Compound; Symmetry; System; Functional; Remark; Result; measured
spinel cadmium indate; -; neutral cadmium self-interstitial (Cd_i), 28-atom cell; PBEsol; -; displacement d_max of the most displaced host atom 1.673 Å; -
PbSbO2Cl; Cmcm, #63; copper on the lead site (Cu_Pb), 1 in 6; PBE; -; "cell parameter a 5.626 Å; cell parameter along the b axis 12.66 Å; cell parameter along the c axis 5.485 Å; doped-site bond distance d_avg, averaged over the 4 nearest neighbours 1.976 Å; relative change in mean atomic volume -0.938 %"; -
CdMnBrCl3; -; sheet; PET-OMat-S (machine-learned potential); -; mixing energy relative to isostructural CdMnCl4 and CdMnBr4 sheets 0.534 meV/atom; -
CuAu-ordered Al0.5Ga0.5As; -; -; PBE; -; average volume per atom 23.7 Å3/atom; -
(001)-oriented TiCr2Si6 surface; C222, #21; 6.3 Å film; rVV10; doubtful; electronic DOS in a window of about ±0.2 eV centered on the Fermi energy 0.789 states/eV per atom; -
ordered Si0.5Ge0.5; P2_1, #4; boron on the silicon site (B_Si) (site 7 of 8), 1 in 16; r2SCAN; doubtful; substitutional energy 0.87 eV; -
MnBi2S4; R-3m; sheet, 1 layer; LDA; -; maximum local spin moment 4.655 Bohr magnetons; -
InGaSe2; P63mc; sheet, 1 layer; LDA; -; cleaving energy 0.16 J/m2; -
(001)-oriented ordered RuGe0.5Si0.5 surface; P2_1, #4; 4.8 Å film; PET-MAD-S 1.6 (machine-learned potential); -; surface formation energy 2.27 J/m2; -
barringerite (diiron phosphide); -; -; r2SCAN; -; maximum local spin moment 2.430 Bohr magnetons; ordered moment 2.2 μB (for Fe, the largest, at the site with five P neighbours, by neutron diffraction)
(110)-oriented YSc2N3 surface; I4/mmm, #139; 6.9 Å film; AM05; -; surface formation energy 1.12 J/m2; -
ordered Mg0.25Zn0.75O; Amm2, #38; -; r2SCAN; -; "cell parameter a 3.261 Å; cell parameter along the b axis 7.802 Å; cell parameter along the c axis 7.785 Å; density ρ 4.770 g/cm^3; mean NN distance 1.944 Å; average nearest-neighbor distance around Zn (CN = 4) 1.980 Å"; -
TaWSSe3; P3m1, #156; -; optB88-vdW; -; electronic DOS in a window of about ±0.4 eV centered on the Fermi energy 0.359 states/eV per atom; -
Sc2Ge2S5; P-3m1, #164; -; HSE06; -; calculated Eg 1.37 eV; -
aluminium oxychloride; Pmmn, #59; sheet, 1 layer; PBE+D3(BJ); -; electron affinity 1.94 eV; -
(11-20)-oriented 4H-zinc sulphide surface; P6_3mc, #186; 3.8 Å film; PBEsol; -; "mean NN distance 2.234 Å; film thickness (nucleus to nucleus) 2.224 Å; minimum atomic pair distance r_min 2.234 Å"; -
(10-10)-oriented MnZnTe2 surface; P-3m1, #164; 14.2 Å film; PBE; -; net magnetic moment μ 1.21 μ_B/atom; -
ordered Al0.75Ga0.25N; Pm-3m, #221; -; GW (G0W0@PBE); -; calculated Eg 3.34 eV; Al0.75Ga0.25N (alloy, P63mc): band gap 5.2 eV (film, doped, 295 K, photoluminescence)
SrPtSb; P-6m2, #187; tin on the antimony site (Sn_Sb), under +0.75% of biaxial strain in the (0001) plane (on the ordered crystal's own axes), 25% Sn; r2SCAN; -; electronic DOS in a window of about ±0.4 eV centered on the Fermi energy 0.472 states/eV per atom; -
(100)-oriented CrSnO4 surface; Cmmm, #65; 6.5 Å film; PBEsol; -; surface formation energy 0.97 J/m2; -
MoNiSi; F-43m, #216; neutral molybdenum antisite on the silicon site (Mo_Si), 24-atom cell, from the pure elements; PBEsol; -; formation energy 1.19 eV; -
CoNi2Si6; P-3m1, #164; platinum on the nickel site (Pt_Ni), 1 in 8; PBEsol; -; electronic DOS in a window of about ±0.4 eV centered on the Fermi energy 0.209 states/eV per atom; -
Ca2SbCl; P3m1, #156; -; PBE+D3; doubtful; direction-averaged hole mass mh (harmonic mean) 0.800 m0; -
ordered Mg3As1.5P0.5; R-3m, #166; -; PBEsol; -; "cell parameter a 8.592 Å; cell parameter along the c axis 10.73 Å; density ρ 2.915 g/cm^3; mean NN distance 2.615 Å; average nearest-neighbor distance around P (CN = 6) 2.598 Å"; -